{"formula": "Pb3CdSe4", "sg": "I4/mmm", "case": "at 8 GPa", "xc": "M06-SX", "calculated smallest direct gap [eV]": 0.194}
{"formula": "CuF6Hf", "sg": "R-3", "xc": "optB88-vdW", "density of states within about 0.4 eV of the Fermi level [states/eV per atom]": 0.329, "spin polarisation near the Fermi level [%]": -99.21, "largest spin moment on one atom [μB]": 0.755}
{"formula": "BiSe3Te", "sg": "P21/m", "case": "1.5 GPa", "xc": "HSE", "calculated band gap [eV]": 0.00}
{"formula": "CoCu4Zr", "sg": "F-43m", "xc": "HSE", "net moment [μB per atom]": 0.26}
{"formula": "C8H5NiS5", "sg": "P21", "case": "1.5 GPa", "xc": "r2SCAN+D3(BJ)", "lattice constant a [Å]": 5.646, "lattice constant b [Å]": 7.555, "lattice constant c [Å]": 11.33, "density [g/cm³]": 2.213, "mean distance to the nearest neighbour [Å]": 1.356, "shortest distance from Ni to its first shell of neighbours [Å]": 2.054, "measured": "C8H5NiS5 (P21): a = 5.918, b = 7.933, c = 11.732 Å (293 K, X-ray diffraction, on the paper's own axes)"}
{"formula": "scheelite-type LuVO4", "sg": "I41/a", "case": "-3.6% biaxial strain in the (110) plane", "xc": "GGA-PBEsol", "volume [Å³ per atom]": 10.8, "measured": "unstrained LuVO4 (I41/amd): volume 12.80 Å³/atom (298 K, diffraction)"}
{"formula": "WZn7", "sg": "Fm-3m", "xc": "LDA", "density of states within about 0.2 eV of the Fermi level [states/eV per atom]": 0.257, "shear modulus (Hill average) [GPa]": 58.41, "Young's modulus (Hill average) [GPa]": 153.8, "elastic constant C11 [GPa]": 187.0, "elastic constant C12 [GPa]": 115.8, "elastic constant C44 [GPa]": 81.40}
{"formula": "Re3TaTi", "sg": "Fmm2", "case": "-3.6% biaxial strain in (001), no Poisson relaxation", "xc": "PET-MAD-S 1.6 (machine-learned potential)", "energy relative to the unstrained cell [meV/atom]": 65.19, "mean in-plane stress, positive in tension [GPa]": -21.25}
{"formula": "C2CaO6Pb", "sg": "R-3", "xc": "MACE-MPA-0 (machine-learned potential)", "bulk modulus [GPa]": 65}
{"formula": "KNbO3", "sg": "P4mm", "case": "-1% (110) biaxial strain", "xc": "HSE06+BSE", "binding energy of the lowest direct exciton [eV]": 0.464, "energy of the lowest bright exciton [eV]": 3.355, "refractive index at 589 nm with excitons": 2.404, "measured": "unstrained KNbO3 (Amm2): refractive index 2.3"}
{"formula": "Ba2HfOS3", "sg": "Immm", "case": "-0.5% biaxial strain in the (001) plane", "xc": "GW (G0W0@r2SCAN)", "calculated band gap [eV]": 3.05}
{"formula": "Hg4Zn3Te7", "sg": "R3m", "case": "R3m order with 29% unlike pairs", "xc": "N12", "calculated band gap [eV]": 0.00}
{"formula": "Bi2FeO6Sc", "sg": "R-3", "case": "fixed TiBi2FeO6 cell", "xc": "r²SCAN", "mean distance to the nearest neighbour [Å]": 2.085, "mean distance from the Sc site to its 6 nearest neighbours [Å]": 2.105}
{"formula": "1T-S2Zr", "sg": "P-3m1", "xc": "LDA", "volume [Å³ per atom]": 20.9}
{"formula": "Rb2Sb2OSe3", "sg": "P1", "xc": "MACE-MPA-0 (machine-learned potential)", "energy of formation [eV per atom]": -0.92}
{"formula": "2H-NbSe2", "xc": "vdW-DF3-opt2", "remark": "doubtful: a label or description may not fit the structure that was computed", "density of states within about 0.2 eV of the Fermi level [states/eV per atom]": 0.970, "shear modulus (Hill average) [GPa]": 20.97, "Young's modulus (Hill average) [GPa]": 54.73, "energy relative to the octahedral (1T) structure [meV/atom]": -18.80}